Calculated properties

formula, symmetry, system, functional, remark, theoretical band gap [eV], expt.
InN, Cmc21, -, r2SCAN+rVV10, doubtful: so small a gap may close between the k-points, 0.06, InN (phase not stated): band gap = 0.7 eV (typical value)
anti-La2O3-type Mg3Sb2, -, -, rSCAN, -, 0.49, band gap = 0.8 eV
cubic ZrC, -, "(001) biaxial strain, ε = +2.25%", PBEsol+SOC, -, 0.00, -
KZnAs, P6_3/mmc, -, HSE06, -, 1.27, -
SrF2, Fm-3m, cell parameters taken from BaF2, HSE06@PBE, -, 8.14, -
Mg2ZnO3, I4/mmm, -, PBE+D3(BJ), -, 2.39, -
xenotime-type LuPO4, -, -, rev-vdW-DF2, -, 6.00, band gap = 8.3 eV
alpha-CaF2, -, under 8 GPa pressure, HSE06@PBE, -, 9.99, "CaF2 (Fm-3m) at ambient pressure: band gap = 11.6 eV (band edge from absorption shoulder above the 11.2 eV exciton peak, VUV optical spectroscopy)"
MgCN2, R-3m, "+2.4% (0001) biaxial strain, out-of-plane dimension fixed", PBEsol, -, 3.77, -
GaAl2N3, P3m1, -2% biaxial strain in the (0001) plane, PW91, -, 2.97, "GaAl2N3 (alloy, P63mc): band gap = 4.87 eV (film, optical transmittance and reflectance)"
NaI, Fm-3m, -, HSE06, -, 4.77, band gap = 5.86 eV
YScGa2N4, P4mm, cell parameters taken from YScIn2N4, HSE03, -, 0.91, -